Calculated properties

crystal & space group & case & functional & remark & result & experiment \\
\hline
rhombohedral As$_{2}$S$_{3}$ & R$\bar{3}$m, rhombohedral & - & r2SCAN+rVV10 & - & computed band gap 0.9 eV & As2S3 (monoclinic alpha (orpiment), P21/c): band gap = 2.7 eV (optical absorption) \\
monoclinic HfSn$_{3}$O$_{8}$ & C2/m, monoclinic & - & PBE & - & hole mass (harmonic mean over directions) 1.647 m_e & - \\
SnSi5C6 & Cm & -3% biaxial strain in the (001) plane, other dimensions held & GFN1-xTB (tight binding) & doubtful & mean electron effective mass 0.41 m_e & - \\
CaC2-type BaO$_{2}$ & - & - & GW (G0W0 from PBE) & - & computed smallest direct gap 3.981 eV & - \\
Ta2Nb3C5 & R-3m & - & LAK & - & density of states within about 0.2 eV of the Fermi level 0.352 states/eV per atom & - \\
AuAg2In2 & Aea2 & at 8 GPa & r2SCAN & - & longest distance from Ag to its first shell of neighbours 3.114 Å; change in volume -8.426 % & - \\
trigonal WMoS$_{2}$Te$_{2}$ & P3m1, trigonal & -1.6% strain applied along the [1$\bar{1}$00] axis & rev-vdW-DF2 & - & mean transverse strain 0.322 % & - \\
orthorhombic Ag$_{2}$Mn$_{2}$Ge$_{2}$O$_{7}$ & Ama2, orthorhombic & - & PBE+U & - & formation energy -1.6 eV/atom & - \\
cubic Na$_{2}$KVF$_{6}$ & Fm$\bar{3}$m, cubic & - & PBEsol & - & formation energy -2.6 eV/atom & - \\
orthorhombic TiVSi$_{4}$ & F222, orthorhombic & - & LDA & - & volume 13 Å³/atom & - \\
monoclinic W$_{2}$Mo$_{2}$S$_{3}$Se$_{5}$ & Cm, monoclinic & -1% isotropic strain within the (100) plane & GFN1-xTB (tight binding) & - & computed band gap 1.6 eV & - \\
γ-Si$_{3}$N$_{4}$ & - & - & PET-OMat-S (machine-learned potential) & - & bulk modulus 302 GPa & bulk modulus = 290 GPa (γ, spinel, equation of state) \\
CoNi3Si2 & P21/m & +1.2% biaxial strain in the (001) plane & PBEsol & - & longest distance from Si to its first shell of neighbours 2.775 Å; strain normal to the (001) plane -1.051 % & - \\
Na2Sb2O3S3 & R3 & - & r2SCAN & - & computed band gap 0.0 eV & - \\
tetragonal BaFeSnTe$_{4}$ & I$\bar{4}$, tetragonal & - & PET-OMat-S (machine-learned potential) & - & lowest optical phonon at the zone centre (negative if imaginary) -53.04 cm⁻¹ & - \\
cubic Li$_{2}$TlAl & Fm$\bar{3}$m, cubic & - & r2SCAN+rVV10 & - & volume 18 Å³/atom & - \\
orthorhombic LiCuO & Cmme, orthorhombic & - & PBEsol & - & lattice constant a 5.489 Å; lattice constant b 5.988 Å; lattice constant c 4.432 Å; density 3.944 g/cm³; mean distance to the nearest neighbour 1.815 Å; shortest distance from Cu to another atom 1.817 Å & - \\
tetragonal Sr$_{2}$FeNiO$_{6}$ & P4/mmm, tetragonal & sheared by +3.38% between the [001] and [100] axes & MACE-MPA-0 (machine-learned potential) & - & energy relative to the unstrained cell 3.346 meV/atom; shear stress 2.638 GPa & - \\
MgGeO$_{3}$ ilmenite & - & - & SevenNet-l3i5+D3(BJ) (machine-learned potential) & - & energy relative to the C2/m structure -109.1 meV/atom & - \\
Hg4SSe3 & P3m1 & - & PET-MAD-S 1.6 (machine-learned potential) & - & elastic constant C44 12.56 GPa; Poisson's ratio (Hill average) 0.363; longitudinal speed of sound in a polycrystal 2.959 km/s; transverse speed of sound in a polycrystal 1.371 km/s; elastic Debye temperature 149.8 K & - \\
MoReTe$_{4}$ & - & two-dimensional (2D) nanosheet & PBEsol & - & work function 4.4 eV & - \\
monoclinic Ni$_{3}$Sn$_{4}$ & C2/m, monoclinic & +0.5% strain applied along the [010] axis & PBE & - & volume 18 Å³/atom & unstrained Ni3Sn4 (C2/m): volume = 17.86 Å³/atom (diffraction) \\
tetragonal Pb$_{3}$Hf$_{2}$S$_{7}$ & I4/mmm, tetragonal & - & LDA & - & mean electron effective mass 0.26 m_e & - \\
ReO3-type WO$_{3}$ & - & -1% isotropic strain within the (110) plane & PBEsol & - & energy relative to the unstrained cell 3.951 meV/atom; mean in-plane stress, positive in tension -4.658 GPa & - \\